Q: What does HSE06@PBE give for MoSeTe in Cm, No. 8 (-1% isotropic strain within the (100) plane) (remark: doubtful: the step to a band edge, which was taken from another method's bands, may not hold here)?
A: The theoretical bandgap energy is 1.27 eV.

Task: estimate the HLE17 result for BiTlF6 in Fm-3m, No. 225 (ε_[001] = -1.2%, uniaxial).
Answer: effective mass of electrons 0.51 m0

Task: estimate the LDA result for Na2BrI in R-3m, No. 166.
Answer: theoretical min. direct gap 3.176 eV

Task: estimate the GGA-PBEsol result for Ni3Co4Ga in P4/mmm, No. 123.
Answer: N(E) within ~0.2 eV of EF 1.235 states/eV per atom, spin polarization near EF -64.67 %, maximum atom-resolved spin moment 1.520 Bohr magnetons, magneto-crystalline anisotropy energy per atom (positive values indicate an easy axis) 0.119 meV per atom, MAE per unit volume (positive for easy-axis anisotropy) 1.777 MJ/m³ and orbital moment of the most magnetic element 0.082 Bohr magnetons

Task: estimate the SevenNet-0 (machine-learned potential) result for Pt2Cu3Au3 in Pm, No. 6 (43% unlike-species pairs, Pm ordering).
Answer: lowest zone-centre optic mode frequency (negative when imaginary) 26.80 cm-1

Q: What does HSE give for La8Sb2Te4SeS in C2/m, No. 12?
A: The theoretical bandgap energy is 0.00 eV.

Q: What does r²SCAN give for RhMnNi2Se8 in C2/m, No. 12 (remark: not the ground state)?
A: The N(E) within ~0.4 eV of EF is 0.356 states/eV per atom, the spin polarization near EF is 7.97 % and the maximum atom-resolved spin moment is 3.308 Bohr magnetons.

Q: What does mBEEF give for Ba2Ag4CuGe3 in P-4m2 (remark: doubtful)?
A: The N(E) within ~0.2 eV of EF is 0.410 states/eV per atom.

Q: What does r²SCAN give for Ti2CrIr2CuGa2 in P-4m2, No. 115 (33% unlike-species pairs, P-4m2 ordering)?
A: The lattice parameter along the a axis is 4.163 Å, the length of lattice vector c is 6.375 Å, the density ρ is 11.05 g cm⁻³ and the mean nearest-neighbour (NN) spacing is 2.580 Å.

Q: What does GGA-PBEsol give for Y8ON in C2, No. 5 (+3% isotropic strain within the (010) plane)?
A: The mean atomic volume is 28.3 Å3/atom.

Q: What does RS-DDH give for Cs2AlGaC4O12 in P-1, No. 2 (ε_[100] = -2%, uniaxial)?
A: The threshold energy for strong absorption (10 per micrometer) is 8.904 eV, the reflectivity R(λ = 589 nm) is 4.712 %, the index of refraction at 589 nm is 1.554, the k at 589 nm is 0.000, the index of refraction at 193 nm is 1.659 and the k at 193 nm is 0.000.

Q: What does HSE give for Ir3Al3Si in R-3m?
A: The C33 is 358.4 GPa, the C44 is 78.65 GPa, the VRH Poisson's ratio is 0.326, the polycrystalline P-wave velocity is 5.456 km/s, the polycrystalline transverse sound velocity is 2.774 km/s and the Debye characteristic temperature from elastic data is 379.2 K.

Task: estimate the GGA-PBEsol result for Sc3InN4 in Pm-3m, No. 221 (ε_biax = +2% in the (001) plane, all other strains zero) (remark: without LO-TO splitting).
Answer: maximum zone-center phonon frequency (no LO-TO splitting) 524 cm-1

Q: What does GGA-PBEsol give for RuMn2Al3 in P4/mmm, No. 123?
A: The theoretical bandgap energy is 0.00 eV.

Task: estimate the GGA-PBEsol result for La5Bi3 in P6_3/mcm, No. 193.
Answer: mean atomic volume 33.0 Å3/atom

Q: What does HSE give for CdLaCuAsP in Cm?
A: The theoretical min. direct gap is 1.478 eV.

Q: What does GGA-PBEsol give for CrAg2 in Cmcm, No. 63 (remark: not the ground state)?
A: The N(E) within ~0.2 eV of EF is 0.577 states/eV per atom, the spin polarization near EF is 17.78 % and the maximum atom-resolved spin moment is 3.622 Bohr magnetons.

Task: estimate the r²SCAN result for MgY2Se4 in Aem2, No. 39.
Answer: E − E(I-4 ordering) 11.21 meV per atom

Task: estimate the GGA-PBEsol result for Au3PSe4 in Pmn21.
Answer: density ρ 8.348 g cm⁻³, mean nearest-neighbour (NN) spacing 2.385 Å, lattice parameter along the a axis 7.856 Å, lattice parameter b 7.198 Å, length of lattice vector c 6.598 Å and avg. NN distance at the Au site (6 neighbors) 2.772 Å

Q: What does RS-DDH give for Ca2InSbO6 in R3?
A: The theoretical min. direct gap is 4.613 eV.
Measurements on Ca2InSbO6 (P21/c) find a band gap of 4.5 eV (powder, diffuse reflectance).

Q: What does SevenNet-l3i5+D3(BJ) (machine-learned potential) give for C20H10I8O4 in P-1?
A: The formation enthalpy is -0.13 eV/atom.

Task: estimate the rev-vdW-DF2 result for Ge3Bi2Te6 in R3m (at 0.5 GPa) (remark: doubtful: the average over energy may be far from the value at the Fermi level itself, and can even change the other way).
Answer: N(E) within ~0.4 eV of EF 0.256 states/eV per atom

Task: estimate the SOGGA result for Mn2NiIn3 in P4/mmm.
Answer: theoretical bandgap energy 0.00 eV

Q: What does r²SCAN give for TiNbMo3Al3 in Pmm2, No. 25 (+4.5% [100]/[001] shear strain)?
A: The mean nearest-neighbour (NN) spacing is 2.659 Å, the shortest Mo–X distance (X in the first shell) is 2.621 Å and the distance from Mo to its farthest first-shell neighbor is 3.383 Å.

Task: estimate the HSE result for Ag2HfS2Se in C2/m, No. 12 (ε_[010] = +2%, uniaxial).
Answer: theoretical min. direct gap 2.099 eV, E(ε) − E(0) 2.133 meV per atom and uniaxial stress (tension positive) 1.256 GPa

Q: What does r²SCAN give for GdSH in P4/nmm, No. 129 (at p = 6 GPa)?
A: The mean atomic volume is 14.9 Å3/atom.

Task: estimate the HSE12s result for HfPt2S2Se4 in P3m1 (at 1.5 GPa).
Answer: theoretical bandgap energy 0.38 eV

Q: What does HSEsol give for RhNi3 in Pmmn, No. 59 (remark: doubtful: the cell isn't fully relaxed)?
A: The mean atomic volume is 11.7 Å3/atom.

Task: estimate the BEEF-vdW result for V9Nb2 in C2/m, No. 12.
Answer: N(E) within ~0.4 eV of EF 1.615 states/eV per atom

Q: What does r²SCAN give for MgVF6 in C2/m, No. 12 (-1% isotropic strain within the (100) plane)?
A: The distance from F to its farthest first-shell neighbor is 1.967 Å and the strain perpendicular to the (100) plane is 0.313 %.

Task: estimate the r²SCAN result for Hf6RhPb2 in P-62m, No. 189.
Answer: theoretical bandgap energy 0.00 eV

Q: What does r²SCAN+rVV10 give for a two-dimensional (2D) nanosheet of Re2S2SeTe (with the lattice vectors of W2S2SeTe) (remark: doubtful)?
A: The work function Φ is 4.92 eV.